DFT results

trigonal tellurium in No. 152, -0.8% biaxial strain in the (0001) plane | PBE+D3(BJ) | lattice constant a 4.263 Å | lattice constant c 5.992 Å | density 6.740 g/cm³ | mean distance to the nearest neighbour 2.911 Å | shortest distance from Te to its first shell of neighbours 2.911 Å | longest distance from Te to its first shell of neighbours 2.911 Å [measured: unstrained Te (A8 (Se type), hexagonal, P3121): a = 4.457, c = 5.927 Å (298 K); unstrained Te (hexagonal (trigonal symmetry), P3121): density = 6.24 g/cm³ (298 K)]
Ti3TaSi4 in No. 47, -2.4% biaxial strain in the (100) plane | DFT-LDA | lattice constant a 3.621 Å | lattice constant b 4.174 Å | lattice constant c 7.347 Å | density 6.534 g/cm³ | mean distance to the nearest neighbour 2.569 Å | shortest distance from Ta to its first shell of neighbours 2.609 Å
NiFeB2 in No. 38, +2% uniaxial strain along [010] | DFT (PBEsol) | lattice constant a 2.965 Å | lattice constant b 2.909 Å | lattice constant c 7.241 Å | density 7.241 g/cm³ | mean distance to the nearest neighbour 1.940 Å | shortest distance from Ni to its first shell of neighbours 2.061 Å
TiHfS4 in No. 10 | PBE+D3(BJ) | lattice constant a 5.637 Å | lattice constant b 3.492 Å | lattice constant c 6.038 Å | density 4.954 g/cm³ | mean distance to the nearest neighbour 2.449 Å | β of the conventional cell 90.04 °
W4SeTe7 in No. 6 | rev-vdW-DF2 | lattice constant a 6.070 Å | lattice constant b 3.506 Å | lattice constant c 14.04 Å | density 9.492 g/cm³ | mean distance to the nearest neighbour 2.690 Å | β of the conventional cell 90.04 °
Re2TiTa in No. 10, -1.5% biaxial strain in the (001) plane | DFT (PBE) | lattice constant a 2.741 Å | lattice constant b 4.313 Å | lattice constant c 5.328 Å | density 16.02 g/cm³ | mean distance to the nearest neighbour 2.667 Å | shortest distance from Ti to its first shell of neighbours 2.658 Å
CrMo2N3 in No. 187 | DFT (PBEsol) | lattice constant a 2.797 Å | lattice constant c 8.196 Å | density 8.551 g/cm³ | mean distance to the nearest neighbour 2.100 Å
rhombohedral germanium(II) telluride, -1.6% biaxial strain in the (0001) plane | DFT (PBEsol) | lattice constant a 4.096 Å | lattice constant c 10.64 Å | density 6.450 g/cm³ | mean distance to the nearest neighbour 2.807 Å | shortest distance from Ge to its first shell of neighbours 2.807 Å | longest distance from Ge to its first shell of neighbours 3.121 Å [measured: unstrained GeTe (R3m): a = 4.163 Å (powder X-ray diffraction), density = 6.14 g/cm³]
Sc2TeSe in No. 156, -1.6% biaxial strain in the (0001) plane | PBE+D3(BJ) | lattice constant a 3.783 Å | lattice constant c 22.66 Å | density 5.259 g/cm³ | mean distance to the nearest neighbour 2.759 Å | shortest distance from Se to its first shell of neighbours 2.597 Å | longest distance from Se to its first shell of neighbours 2.794 Å
MnK3F6 in No. 2 | PBE+U | lattice constant a 6.015 Å | lattice constant b 6.255 Å | lattice constant c 6.307 Å
SnPb2I6 in No. 164, +1.5% biaxial strain in the (0001) plane | rVV10 | lattice constant a 4.654 Å | lattice constant c 20.52 Å | density 5.584 g/cm³ | mean distance to the nearest neighbour 3.275 Å | shortest distance from Sn to its first shell of neighbours 3.253 Å | longest distance from Sn to its first shell of neighbours 3.253 Å
Hf8N5 in No. 115, +1.2% uniaxial strain along [001] | DFT (r2SCAN) | lattice constant a 4.473 Å | lattice constant c 9.248 Å | density 13.44 g/cm³ | mean distance to the nearest neighbour 2.216 Å | shortest distance from Hf to its first shell of neighbours 2.165 Å | longest distance from Hf to its first shell of neighbours 2.375 Å